First-principles data

vdW-DF3-opt2 run on LuAg2 intermetallic (I4/mmm) finished: formation energy = -0.34 eV/atom
PBE+D3 run on perovskite neodymium scandium oxide finished: electronic permittivity = 4.90
BEEF-vdW run on fluorite thorium oxide finished: formation energy = -3.92 eV/atom [lab value: formation enthalpy = -1226.4 kJ/mol (fluorite, 298 K, combustion calorimetry)]
rVV10 run on TmAu2 intermetallic (I4/mmm) finished: lattice constant a = 3.729 Å, lattice constant c = 9.082 Å [lab value: a = 3.644, c = 8.896 Å (diffraction)]
PBE0 run on europium indium phosphide (Eu3In2P4) (Pnnm) finished: calculated least direct gap = 1.13 eV [lab value: band gap = 0.45 eV (orthorhombic, 298 K)]
optB86b-vdW run on europium(III) phosphate (P2_1/c) finished: volume = 12.0 Å³/atom [lab value: volume = 11.73 Å³/atom (diffraction)]
G0W0@HSE06 run on RbInS2 (C2/c), on the r2SCAN+rVV10 structure finished: calculated band gap = 4.17 eV
r2SCANh run on α-strontium orthophosphate (R-3m) finished: isotropic shear modulus = 50.5 GPa, isotropic Young's modulus = 129 GPa, isotropic Poisson's ratio = 0.280, elastic constant C11 = 162 GPa, elastic constant C12 = 66.8 GPa, elastic constant C13 = 56.0 GPa